Calculated properties

| crystal | symmetry | functional | remark | result | experimental value |
|---|---|---|---|---|---|
| Ce₇Ni₃ | P6₃mc | revPBE+D3 | it relaxed far from the starting structure | a 9.258 Å; c 5.870 Å | - |
| FeB-type zirconium monosilicide | - | rev-vdW-DF2 | - | a 7.000 Å; lattice parameter b 3.789 Å; c 5.309 Å | a = 6.968, b = 3.778, c = 5.291 Å (diffraction, on the paper's own axes) |
| RhSb3 | Im-3 | vdW-DF2 | - | a 9.710 Å | a = 9.23 Å (CoAs3 type) |
| osmium sesquisilicide (Os₂Si₃) | Pbcn | SCAN | - | a 11.120 Å; lattice parameter b 8.909 Å; c 5.566 Å | a = 11.094, b = 8.927, c = 5.551 Å (diffraction, on the paper's own axes) |
| CuB2O4 | I-42d | B3LYP | - | a 11.551 Å; c 5.675 Å | a = 11.528, c = 5.607 Å (tetragonal) |
| HfB₂O₅ | P2₁/c | DFT-HSE06 | - | a 4.386 Å; lattice parameter b 6.895 Å; c 8.960 Å; β angle 90.65 ° | a = 4.384, b = 6.905, c = 8.973 Å (X-ray diffraction, on the paper's own axes) |
| anatase TiO2 | I41/amd | revPBE | - | a 3.817 Å; c 9.775 Å | a = 3.784, c = 9.507 Å (anatase) |
| Ba₄Ge₃S₉Cl₂ | P6₃ | r2SCAN+D4 | - | a 9.826 Å; c 12.092 Å | a = 9.82, c = 12.054 Å (293 K, diffraction) |
| C49 zirconium disilicide | - | HSEsol | - | a 3.667 Å; lattice parameter b 14.613 Å; c 3.637 Å | a = 3.72, b = 14.76, c = 3.67 Å (diffraction, on the paper's own axes) |
| alpha-iron tetraphosphide | - | rev-vdW-DF2 | - | a 4.616 Å; lattice parameter b 13.676 Å; c 7.004 Å; β angle 101.55 ° | - |
| YRh₂ | Fd3̄m | r2SCAN+D4 | - | a 7.475 Å | a = 7.459 Å (C15 Cu2Mg type) |
| cubic Y2O3 | Ia-3 | DFT-HSE06 | - | a 10.585 Å | a = 10.62 Å (D5_3 (bixbyite type), diffraction) |